When antifluorite Li2O (+0.8% (110) biaxial strain) is calculated with AM05, the lowest optical phonon at the zone centre (negative if imaginary) is 411.8 cm⁻¹, the mean electronic relative permittivity is 2.884 and the long-wavelength refractive index (mean over directions) is 1.698. In experiments on unstrained Li2O (Fm-3m), the electronic permittivity is 2.68 (infrared reflectivity). In experiments on unstrained Li2O (cubic, Fm-3m), the refractive index is 1.644 (at 589 nm, 298 K).

When CaRhNiSi2 (I-4m2) ([110] axis strained by +2.4%, remaining dimensions unchanged) is calculated with DFT (r2SCAN), the lowest optical phonon at the zone centre (negative if imaginary) is 168.6 cm⁻¹.

We ran DFT (r2SCAN) on CaZrBi2 (R-3m) (uniaxially strained by +1.2% along [1-100]) and found that its lowest optical phonon at the zone centre (negative if imaginary) is 86.28 cm⁻¹.

When Zn8SeTe7 (P3m1) is calculated with hybrid DFT (HSE06), the lowest optical phonon at the zone centre (negative if imaginary) is 21.21 cm⁻¹.

We ran DFT (r2SCAN) on InAl3N3Sb (Pm) (lattice parameters set to InAl3N3As values) and found that its lowest optical phonon at the zone centre (negative if imaginary) is 43.10 cm⁻¹.

We ran hybrid DFT (HSE06) on Sn4SiGe3 (P3m1) and found that its lowest optical phonon at the zone centre (negative if imaginary) is 40.30 cm⁻¹.

We ran hybrid DFT (HSE06) on In2O3 (C2/m) (uniaxially strained by +1.5% along [100]) and found that its lowest optical phonon at the zone centre (negative if imaginary) is 61.73 cm⁻¹.

When Cr2InGaO8 (Imm2) is calculated with DFT (r2SCAN), the lowest optical phonon at the zone centre (negative if imaginary) is -281.9 cm⁻¹.